Simulation summary

crystal & symmetry & case & method & remark & result & experimental value \\
\hline
SnPtTe₄ & C2/m & - & PBE+D3(BJ) & - & ΔEf -0.2 eV/atom & - \\
rhombohedral Al4C3 & R-3m & +1.6% biaxial strain in the (0001) plane & HSE06@PBE & - & theoretical lowest direct band-gap energy E_dir 2.955 eV & - \\
Hf₂CN & Pmmn & -2.4% biaxial strain in (100), no Poisson relaxation & optB88-vdW & - & DOS within ~0.2 eV of EF 0.186 states/eV per atom; E_strain 29.50 meV per atom; average in-plane stress (tensile positive) -17.25 GPa & - \\
Ag₃Zn₃CdSn & Pmm2 & - & SevenNet-0 (machine-learned potential) & - & bulk modulus B0 63 GPa & - \\
BiSbSe₃ & Cc & - & GGA-PBE & - & average first-shell bond length around the Se site 2.862 Å & - \\
elemental bismuth & P4/nmm & - & GGA-PBEsol & - & cell volume per atom 33 Å³/atom & Bi (R-3m): volume = 35.38 Å³/atom (diffraction) \\
RuCuAl & F4̄3m & -1.5% equibiaxial strain in (111) & PET-MAD-S 1.6 (machine-learned potential) & - & E_strain 0.690 meV per atom; average in-plane stress (tensile positive) -0.512 GPa & - \\
BaAl₂SnO₆ & P4/mmm & at 16 gigapascals & GGA-PBE & doubtful & DOS within ~0.2 eV of EF 0.074 states/eV per atom & - \\